Calculated properties

crystal; symmetry; system; functional; remark; result; observed
Fe₇Sn₄; No. 187; -; r2SCAN; -; "mean density of states in a window of roughly ±0.4 eV centred on E_F 0.655 states/eV per atom; spin polarisation near the Fermi level -58.55 %; highest spin moment of any atom 2.821 μB"; -
SnSi5C6; P3m1; +2% uniaxial strain along [0001]; PET-OMat-S (machine-learned potential); -; V/N 11.6 A^3/atom; -
CrSe₂; -; 2D sheet, uniaxial ΔL/L_0 = +1% along the in-plane direction orthogonal to a shortest lattice vector; PBE; -; calculated band-gap energy 0.00 eV; -
ZrGeSi₂O₈; No. 12; at p = 2 GPa; MS2; -; directional harmonic mean hole mass ⟨1/m_h*⟩⁻¹ 1.496 m_0; -
WRuIrPt; No. 25; -; PW91; -; "mean density of states in a window of roughly ±0.2 eV centred on E_F 0.863 states/eV per atom; mean carrier speed at the Fermi energy 3.341 10⁵ m/s"; -
orthorhombic SiSe₂; No. 72; +1.5% biaxial strain parallel to (001); HSE06@PBE; -; calculated smallest valence-to-conduction band gap at the same k-point 2.913 eV; -
TaWS₄; No. 187; +2% biaxial strain parallel to (0001); rev-vdW-DF2; -; "mean density of states in a window of roughly ±0.2 eV centred on E_F 0.406 states/eV per atom; elastic strain energy 12.79 meV/atom; average in-plane stress (σ_xx + σ_yy)/2 (tensile > 0) 5.254 GPa"; -
LiAg₇; No. 225; applied [001]–[110] shear of +4.5%; SCAN; doubtful: the k-mesh, or the interpolation on it, may be too coarse; mean density of states in a window of roughly ±0.2 eV centred on E_F 0.276 states/eV per atom; -
Ca2Pd2Ge; Fdd2; +0.5% biaxial strain in the (100) plane; CHGNet 0.3.0 (machine-learned potential); -; "elastic strain energy 0.159 meV/atom; average in-plane stress (σ_xx + σ_yy)/2 (tensile > 0) 0.227 GPa"; -
HfNbCN; No. 160; -; PBE; -; mean density of states in a window of roughly ±0.4 eV centred on E_F 0.329 states/eV per atom; -
Cd₃Se₂Te; No. 36; -1% biaxial strain parallel to (010); bond-order (force field); -; V/N 29.2 A^3/atom; -
AuCu3-type ThSn3; Pm-3m; -; PBEsol; -; V/N 25.7 A^3/atom; volume 26.31 Å³/atom (diffraction)